formula; space group; system; theory; volume [Å³/atom]; observed
ordered In0.6Al0.2Ga0.2P0.4As0.6; Pm, #6; ε_[001] = -2.4%, uniaxial; GGA-PBEsol; 24.6; -
AlCsS2; C2/c, #15; ε_[010] = -0.75%, uniaxial; HSE; 31.8; -
FeO6Pb2Zn; R3, #146; ε_[0001] = +3%, uniaxial; PET-OMat-S (machine-learned potential); 13.2; -
MgPb2S4Sn; C2/m, #12; -; DFT-LDA; 22.5; -
W2Co3Ag3; Amm2; at 5 GPa; EAM (force field); 14.1; -
NiV; P4/mmm, #123; ε_[001] = +0.5%, uniaxial; r²SCAN; 11.6; -
CuGaSe4Si; C2, #5; -; r²SCAN; 23.3; -
CaGe2ScZn2; P-3m1, #164; -; GGA-PBEsol; 19.0; -
Cd4Pd2GaAl; P-6m2; -1.2% biaxial strain in the (0001) plane; GGA-PBEsol; 17.8; -
W2MoSe6; P-6m2; -; PET-OMat-S+D3(BJ) (machine-learned potential); 20.4; -
PdSe3SnTe; P21, #4; ε_[010] = -1%, uniaxial; PET-MAD-S 1.6 (machine-learned potential); 27.3; -
CdCu2GeS2Te2; Fmm2, #42; -; SOGGA; 23.1; -
gamma-magnesium hydride; Pbcn, #60; -; DFT-LDA; 9.5; MgH2 (P42/mnm): volume = 10.27 Å³/atom (diffraction)
Ag2Cu2Rh3; Cmcm, #63; -; GGA-PBEsol; 13.9; -
SOBr2; P21/m; -; rev-vdW-DF2; 25.9; -
PbCd2STe2; Imm2; +1.5% biaxial strain in the (001) plane; GGA-PBEsol; 34.5; -